Computed values

Zn<sub>4</sub>NiCuGa<sub>2</sub> (P4/mmm)
functional: HSEsol
average volume per atom: 14 Å³/atom

Li6PO5Cl (F-43m)
functional: hybrid DFT (HSE06)
electron effective mass: 0.57 m_e

Ge<sub>5</sub>CdSe<sub>4</sub>Te<sub>2</sub> (Pmm2)
functional: rMS-RPBEl
DOS near E<sub>F</sub> (about ±0.4 eV): 0.353 states/eV per atom

Pb<sub>3</sub>SnS<sub>2</sub>Se<sub>2</sub> (Pmm2), +1.5% uniaxial strain along [100], other dimensions held
functional: HSEsol
calculated minimum vertical band gap: 0.352 eV

C<sub>18</sub>H<sub>10</sub>Cl<sub>2</sub>O<sub>2</sub>S<sub>2</sub> (P-1)
functional: rVV10
remark: doubtful
electron effective mass: 5.05 m_e

YI<sub>3</sub> (yttrium triiodide), nanosheet
functional: EV93
ionization energy: 5.5 eV

Ni<sub>2</sub>AuZn (I4/mmm)
functional: DFT (PBEsol)
remark: doubtful: the average over energy may be far from the value at the Fermi level itself, and can even change the other way
DOS near E<sub>F</sub> (about ±0.2 eV): 0.878 states/eV per atom

Hf3SSe3Te2 (Cm)
functional: rev-vdW-DF2
average volume per atom: 26 Å³/atom

RuTeCl (P-1), P-1 order with 62% unlike pairs
functional: r2SCAN+rVV10
remark: doubtful: the cells may differ in a second way, such as a distortion that only some of them made, so their differences needn't come from the stated change
calculated energy gap: 0.3 eV

KS8 (C2/m), at 1.5 GPa
functional: hybrid DFT (HSE06)
calculated energy gap: 0.0 eV

BaF2 (P63/mmc)
functional: TPSSh
calculated energy gap: 7.2 eV
experiment: BaF2 (Fm-3m): band gap 10.6 eV (probably a direct gap, at 298 K, by two-photon absorption)

CuAl6 (I4/mmm), -2.25% biaxial strain in the (001) plane
functional: DFT (r2SCAN)
a: 2.748 Å
lattice constant c: 27.42 Å
calculated density: 3.615 g/cm3
mean nearest-neighbor separation: 2.679 Å
min. Cu–1NN distance: 2.587 Å
distance from copper to the furthest atom in its first coordination sphere: 2.748 Å

cubic CaVO<sub>3</sub> (Pm-3m)
functional: DFT (r2SCAN)
calculated density: 4.274 g/cm3
mean nearest-neighbor separation: 2.047 Å
a: 3.780 Å
mean bond length between the Ca site and its 12 nearest neighbours: 2.673 Å
experiment: a = 3.76 Å (cubic perovskite); CaVO3 (perovskite type, Pnma): density 4.291 g/cm³ (X-ray cell volume)

Ti6GeSb (Pm-3)
functional: DFT-LDA
DOS near E<sub>F</sub> (about ±0.2 eV): 1.510 states/eV per atom

TiCu<sub>2</sub>Al (P6<sub>3</sub>/mmc), -0.75% biaxial strain in the (0001) plane
functional: hybrid DFT (HSE06)
DOS near E<sub>F</sub> (about ±0.2 eV): 0.253 states/eV per atom

KTlI<sub>2</sub> (R-3m)
functional: N12
average volume per atom: 45 Å³/atom

Ag2GeTe3 (Cmc21), -4.5% biaxial strain in the (100) plane
functional: MS-PBEl
calculated minimum vertical band gap: 0.156 eV

SbAl2NAs2 (Imm2)
functional: vdW-DF2
calculated energy gap: 0.0 eV

Ga<sub>2</sub>SeS (P2<sub>1</sub>/m)
functional: HSE06+D3(BJ)
electron effective mass: 0.19 m_e

Zr4InGa (C2/m)
functional: DFT (PBEsol)
average volume per atom: 21 Å³/atom

C12H8AgN5O3 (C2)
functional: HSE06+D3(BJ)
calculated energy gap: 3.3 eV

HfZrN<sub>2</sub> (C2/m), +1% biaxial strain in the (001) plane
functional: DFT (r2SCAN)
DOS near E<sub>F</sub> (about ±0.4 eV): 0.306 states/eV per atom
strain energy E<sub>s</sub>: 3.499 meV/atom
mean in-plane stress (negative in compression): 4.941 GPa

PbHgSSe (P2/m)
functional: PET-OMAD-S (machine-learned potential)
average volume per atom: 24 Å³/atom

Sn<sub>2</sub>HfF<sub>8</sub> (C2/m), +1.5% biaxial strain in the (001) plane, other dimensions held
functional: hybrid DFT (HSE06)
calculated energy gap: 5.2 eV

BaIrGeO6 (P312)
functional: DFT (r2SCAN)
a: 5.127 Å
lattice constant c: 5.795 Å
calculated density: 6.269 g/cm3
mean nearest-neighbor separation: 1.997 Å

As<sub>10</sub>Te<sub>3</sub> (R-3m), at 6 GPa
functional: TM
remark: doubtful
DOS near E<sub>F</sub> (about ±0.4 eV): 0.233 states/eV per atom

PtGe (platinum monogermanide) (P6<sub>3</sub>/mmc)
functional: DFT (r2SCAN)
ΔE<sub>f</sub>: -0.4 eV atom⁻¹
experiment: PtGe (Pnma): formation enthalpy -91 kJ/mol (by direct synthesis calorimetry)

Ga<sub>8</sub>Te<sub>3</sub>Se<sub>5</sub> (P3m1), +3% biaxial strain in the (0001) plane
functional: r2SCAN+D3(BJ)
calculated minimum vertical band gap: 0.306 eV

Co<sub>2</sub>BO<sub>3</sub>F (R-3c)
functional: B3LYP
remark: not the ground state
elastic constant C<sub>44</sub>: 5.75 GPa
maximum atom-resolved spin moment: 2.609 μ_B
ν<sub>H</sub>: 0.403

NbNi<sub>2</sub>Pt<sub>3</sub>Al<sub>2</sub> (P3m1)
functional: PET-OMat-S (machine-learned potential)
bulk modulus K: 185 GPa

Ta<sub>3</sub>NbW<sub>2</sub>Ru<sub>2</sub> (Pmm2)
functional: MACE-MPA-0 (machine-learned potential)
remark: without LO-TO splitting
top zone-centre optical mode: 224 1/cm

TaCoNi<sub>2</sub> (Amm2), -1.5% biaxial strain in the (001) plane
functional: DFT (r2SCAN)
spectral reflectance at 589 nm: 60.74 %
index of refraction at 589 nm: 4.721
589 nm extinction coefficient: 3.920
index of refraction at 193 nm: 1.339
193 nm extinction coefficient: 2.642